monoclinic lithium ruthenate (Li$_2$RuO$_3$) (C2/m)
functional: r2SCAN meta-GGA
cell volume per atom: 8.8 A^3/atom

rhombohedral KLi$_2$P (R$\bar{3}$m)
functional: r2SCAN meta-GGA
cell volume per atom: 22.1 A^3/atom

tetragonal Zr$_2$Te (P4/nmm)
functional: r²SCAN+D4
cell volume per atom: 24.9 A^3/atom

cubic LiLaMgIn (F$\bar{4}$3m)
functional: r2SCAN meta-GGA
cell volume per atom: 23.8 A^3/atom

orthorhombic HfP$_2$S$_6$ (Fdd2)
functional: r²SCAN+rVV10
cell volume per atom: 26.1 A^3/atom

rhombohedral La$_2$CuCrO$_6$ (R$\bar{3}$)
functional: r²SCAN+rVV10
cell volume per atom: 11.6 A^3/atom

orthorhombic Ba$_4$CoO$_5$ (Pmmm)
functional: r2SCAN meta-GGA
cell volume per atom: 18.9 A^3/atom

hexagonal LuNiSi (P$\bar{6}$2m)
functional: r2SCAN meta-GGA
cell volume per atom: 15.6 A^3/atom

CdI2-type germanium disulfide
functional: optB86b-vdW
cell volume per atom: 19.8 A^3/atom
measured: GeS2 (I-42d): volume 22.88 Å³/atom (diffraction)

Ba3Ac2Sb2Se3 (R3m)
functional: r²SCAN+rVV10
cell volume per atom: 37.4 A^3/atom

TaTc2Si (Fm-3m)
functional: r2SCAN meta-GGA
cell volume per atom: 14.4 A^3/atom

tetragonal zirconium tetrafluoride (ZrF$_4$) (I4/mmm)
functional: r2SCAN meta-GGA
cell volume per atom: 13.5 A^3/atom
measured: ZrF4 (P42/m): volume 12.04 Å³/atom (293 K, diffraction)

rhombohedral Li$_3$AgNb$_2$O$_4$ (R$\bar{3}$m)
functional: r2SCAN meta-GGA
cell volume per atom: 11.0 A^3/atom

hexagonal strontium sulfate (SrSO$_4$) (P6$_2$22)
functional: r2SCAN meta-GGA
cell volume per atom: 16.8 A^3/atom
measured: SrSO4 (Pnma): volume 12.79 Å³/atom (diffraction)

monoclinic germanium arsenide (GeAs) (C2/m)
functional: r²SCAN+D4
cell volume per atom: 24.8 A^3/atom

CsNbF6 (R-3)
functional: r2SCAN meta-GGA
cell volume per atom: 18.1 A^3/atom
measured: volume 18.22 Å³/atom (diffraction)